Simulation summary

1. Sn6GePb9 [R3m]: PET-MAD-S 1.6 (machine-learned potential) V/N 38.0 A^3/atom
2. ReSSe [P-6m2]: DFT (LDA) V/N 17.6 A^3/atom
3. trigonal Re2Cr [#164], +1.2% biaxial strain in the (10-10) plane: DFT (LDA) V/N 13.7 A^3/atom
4. AgMgAsS3 [Cc]: MACE-MPA-0 (machine-learned potential) V/N 23.1 A^3/atom
5. tetragonal MnFeNi6 [#123]: MEAM (force field) V/N 11.3 A^3/atom
6. Zn3InScO6 [R3m]: DFT (PBEsol) V/N 12.5 A^3/atom
7. rock-salt lanthanum arsenide [#225]: DFT (PBE) V/N 29.9 A^3/atom [experiment: volume = 29.09 Å³/atom (diffraction)]
8. tetragonal LaIrPb3 [#107]: DFT (LDA) V/N 26.3 A^3/atom
9. trigonal HfTiO2 [#150]: DFT (PBEsol) V/N 11.2 A^3/atom
10. wurtzite boron arsenide [#186], -1.2% biaxial strain in the (0001) plane: DFT (r2SCAN) V/N 13.4 A^3/atom [experiment: unstrained BAs (F-43m): volume = 13.63 Å³/atom (diffraction)]
11. orthorhombic WMo3Ru12 [#25]: PET-OMat-S (machine-learned potential) V/N 14.3 A^3/atom
12. tetragonal tantalum pentoxide [#139]: DFT (PBE) V/N 19.1 A^3/atom [experiment: Ta2O5 (Pmmm): volume = 12.73 Å³/atom (diffraction)]
13. cubic CaTl3 [#221]: DFT (PBE) V/N 29.3 A^3/atom [experiment: volume = 27.54 Å³/atom (diffraction)]
14. gallium arsenide, -2% biaxial strain in the (110) plane: DFT (PBEsol) V/N 22.0 A^3/atom [experiment: unstrained GaAs (F-43m): volume = 22.59 Å³/atom (diffraction)]
15. Nb3MoRu5Co3 [Pmm2]: revTPSS V/N 13.8 A^3/atom
16. Zn2SeTe [R3m]: PBE+D3(BJ) V/N 25.3 A^3/atom